Computed values

According to r2SCAN meta-GGA, GaB [Im-3] has a net moment of 0.00 μB per atom.
At the r2SCAN meta-GGA level, Nb4Si [P2_1/m] shows a volume of 17.2 Å³ per atom.
According to r2SCAN+U, V4Mo2O13 [P1] (remark: the magnetic order is undecided) has a net moment of 0.32 μB per atom.
At the r2SCAN meta-GGA level, Tl2Sn2TaO5 [P1] shows an energy of formation of -1.67 eV per atom.
At the HSE06 hybrid DFT level, Li2Cu5AsCl [P4/nmm] shows a calculated band gap of 0.00 eV.
At the r2SCAN meta-GGA level, BaAuInO4 [P2_1/c] shows an energy of formation of -1.65 eV per atom.
According to r2SCAN meta-GGA, Zr5N6 [Cmcm] has a volume of 12.3 Å³ per atom.
At the r2SCAN+rVV10 level, CuPd2F6 [Pbca] shows a density of 6.16 g/cm³, an energy above competing phases of 8 meV/atom and a cohesive energy of 3.60 eV/atom.
According to r2SCAN meta-GGA, Au2RuO5 [C2/m] has a volume of 14.5 Å³ per atom.
According to r2SCAN meta-GGA, CaHfO [Pmmn] (non-spin-polarized) has a density of 7.60 g/cm³, a cohesive energy of 5.84 eV/atom and a states at Fermi level of 0.362 per eV per atom.
According to r2SCAN meta-GGA, MnAl2Sn [P4/nmm] has a net moment of 0.00 μB per atom.
According to r2SCAN meta-GGA, Cu2NbO4F [C2] has a largest atomic moment of 0.63 μB, a magnetisation of 0.00 T and a lead of parallel spins over the best other order of -34 meV per magnetic atom.
At the r2SCAN+DMFT at 600 K with a fixed double counting, paramagnetic level, AgMo6Te6 [C2/m] shows a paramagnet's gap by DMFT of 0.0 eV, a mass enhancement by DMFT of 1.04, an electronic heat capacity coefficient γ by DMFT, per formula unit of 9.0 mJ/(mol K²), a largest instantaneous local moment along one axis by DMFT of 1.72 μB and a paramagnet's largest lasting local moment along one axis by DMFT of 0.10 μB.
At the the RPA on the volume (on r2SCAN's orbitals) level, CaY2Te4 [P2/m] shows a volume by the RPA of 34.01 Å³ per atom.
At the r2SCAN+rVV10 level, As4Se3S3 (2-1-11) [P31m] shows a surface energy of 0.32 J/m².
According to r2SCAN+U, cobalt trifluoride [Cmmm] has a volume of 13.7 Å³ per atom. Measurements on CoF3 (R-3c) find a volume of 12.09 Å³/atom (diffraction).